NbHfSe3Te (Pm, no. 6) | LDA | average DOS within approximately ±0.4 eV of the Fermi level: 0.507 states/eV per atom
In5Pt (C2/m, no. 12), tin replacing indium (site 3 of 4), sublattice concentration 1/20 | vdW-DF-C09 | average DOS within approximately ±0.4 eV of the Fermi level: 0.285 states/eV per atom
AlCuTi6 (P-6m2, no. 187), neutral native titanium interstitial, calculated in a cell of 24 atoms | GGA-PBEsol | average DOS within approximately ±0.4 eV of the Fermi level: 1.174 states/eV per atom
La9In3C2 (P-3m1), neutral In interstitial, 28-atom cell | r2SCAN+SOC | average DOS within approximately ±0.4 eV of the Fermi level: 0.752 states/eV per atom
CaZr3N4 (P63/mmc) | HSE06 | average DOS within approximately ±0.4 eV of the Fermi level: 0.213 states/eV per atom
In2Ni2Ca (P-1, no. 2) | r2SCAN+rVV10 | average DOS within approximately ±0.4 eV of the Fermi level: 0.622 states/eV per atom
Ru7B3 (P63mc, no. 186), oxygen replacing boron, sublattice concentration 1/12 | GGA-PBEsol | average DOS within approximately ±0.4 eV of the Fermi level: 0.850 states/eV per atom
La2YSn (P4/mmm) | rMS-RPBEl | average DOS within approximately ±0.4 eV of the Fermi level: 1.202 states/eV per atom
Zn8Co4Hf (C2/m, no. 12) | r²SCAN | average DOS within approximately ±0.4 eV of the Fermi level: 0.467 states/eV per atom | spin polarization ratio near the Fermi energy: -16.15 % | largest atomic spin magnetic moment: 1.528 μ_B
Cu5Ag4 (P3m1, no. 156) | HSE06 | average DOS within approximately ±0.4 eV of the Fermi level: 0.236 states/eV per atom
Pt5Rh2Ag2 (Imm2, no. 44) | mBEEF | average DOS within approximately ±0.4 eV of the Fermi level: 1.316 states/eV per atom | mixing energy relative to Rh4Pt5 and Ag4Pt5 in the I4/mmm structure: 89.27 meV/atom
Pt3Rh (Fmmm, no. 69) | r²SCAN | average DOS within approximately ±0.4 eV of the Fermi level: 1.532 states/eV per atom | arithmetic mean of the Voigt and Reuss shear moduli: 82.47 GPa | Hill Young's modulus EH: 224.9 GPa | ν (Hill average): 0.364 | polycrystalline longitudinal sound velocity: 4.479 km/s | polycrystalline transverse sound velocity: 2.074 km/s; vs expt.: Pt3Rh (alloy, Fm-3m): Young's modulus = 201.3 GPa (compiled from Darling)
Cu4Pd8La (C2/m, no. 12), neutral antisite palladium on the copper sublattice, calculated in a cell of 26 atoms | rev-vdW-DF2 | average DOS within approximately ±0.4 eV of the Fermi level: 0.864 states/eV per atom
Pd3Au4Mn2 (C2/m, no. 12) | HSE06 (remark: not the ground state) | average DOS within approximately ±0.4 eV of the Fermi level: 0.285 states/eV per atom | spin polarization ratio near the Fermi energy: -10.90 % | largest atomic spin magnetic moment: 4.543 μ_B
Mn2FeGa (P4/mmm) | GGA-PBEsol | average DOS within approximately ±0.4 eV of the Fermi level: 0.887 states/eV per atom | spin polarization ratio near the Fermi energy: 13.60 % | largest atomic spin magnetic moment: 1.915 μ_B
Nb2Cu3Al (P63/mmc) | r2SCAN+rVV10 | average DOS within approximately ±0.4 eV of the Fermi level: 0.775 states/eV per atom | spin polarization ratio near the Fermi energy: -41.76 % | largest atomic spin magnetic moment: 0.628 μ_B
MnWN2 (P63/mmc) | r2SCAN-L | average DOS within approximately ±0.4 eV of the Fermi level: 0.417 states/eV per atom | spin polarization ratio near the Fermi energy: -12.78 % | largest atomic spin magnetic moment: 2.411 μ_B
Zn2ZrSc (P4/mmm, no. 123), neutral antisite zinc on the zirconium sublattice, calculated in a cell of 32 atoms | r²SCAN | average DOS within approximately ±0.4 eV of the Fermi level: 0.695 states/eV per atom
MoWTa2 (Fm-3m, no. 225), neutral antisite tungsten on the tantalum sublattice, calculated in a cell of 32 atoms | r2SCAN+SOC | average DOS within approximately ±0.4 eV of the Fermi level: 0.692 states/eV per atom
Ir7W (Fm-3m, no. 225), neutral antisite tungsten on the iridium sublattice (next to 12 Ir), calculated in a cell of 32 atoms | OFR2 | average DOS within approximately ±0.4 eV of the Fermi level: 0.747 states/eV per atom
Rh5Y2P2 (P4/mmm, no. 123), neutral hydrogen interstitial, calculated in a cell of 36 atoms | MVS | average DOS within approximately ±0.4 eV of the Fermi level: 0.452 states/eV per atom
La5CoAu2 (Pbam) | GGA-PBEsol | average DOS within approximately ±0.4 eV of the Fermi level: 1.076 states/eV per atom
RhV7 (Im-3m, no. 229), platinum replacing rhodium, sublattice concentration 1/4 | r2SCAN+rVV10 | average DOS within approximately ±0.4 eV of the Fermi level: 1.153 states/eV per atom
orthorhombic PtSi, palladium replacing platinum, 6.25% Pd doping | GGA-PBEsol | average DOS within approximately ±0.4 eV of the Fermi level: 0.240 states/eV per atom
CoTiSi (P4/nmm, no. 129), neutral antisite cobalt on the silicon sublattice, calculated in a cell of 24 atoms | r²SCAN | average DOS within approximately ±0.4 eV of the Fermi level: 0.742 states/eV per atom
InPd3 (Pm-3m, no. 221), cobalt replacing indium, sublattice concentration 1/8 | r²SCAN (remark: doubtful: a missing or small moment may come from starting with too little spin, or none) | average DOS within approximately ±0.4 eV of the Fermi level: 0.874 states/eV per atom
ikunolite (Bi4S3) (R-3m), P substituting for S (6-fold site), 1 in 12 | HSE06+D3(BJ) | average DOS within approximately ±0.4 eV of the Fermi level: 0.126 states/eV per atom
MoNbS2Se2 (Imm2, no. 44), neutral vacancy on the selenium sublattice (next to 3 Mo), calculated in a cell of 24 atoms | GGA-PBEsol | average DOS within approximately ±0.4 eV of the Fermi level: 0.504 states/eV per atom
Mg2Cd2S3Se (Cmmm), neutral S vacancy (next to 4 Cd and 2 Mg), 32-atom cell | GGA-PBEsol | average DOS within approximately ±0.4 eV of the Fermi level: 0.046 states/eV per atom
Cu4Ag5 (I4/mmm, no. 139), nickel replacing copper (8-fold site), 12.5% Ni doping | r²SCAN | average DOS within approximately ±0.4 eV of the Fermi level: 0.323 states/eV per atom
ZnNi2Co (I4/mmm, no. 139), neutral antisite zinc on the nickel sublattice, calculated in a cell of 32 atoms | r²SCAN | average DOS within approximately ±0.4 eV of the Fermi level: 0.717 states/eV per atom | spin polarization ratio near the Fermi energy: -58.89 % | total spin magnetic moment of the cell: 20.44 μ_B | largest atomic spin magnetic moment: 1.911 μ_B
Sn4AgPt3La2 (P-4m2, no. 115) | r²SCAN | average DOS within approximately ±0.4 eV of the Fermi level: 0.427 states/eV per atom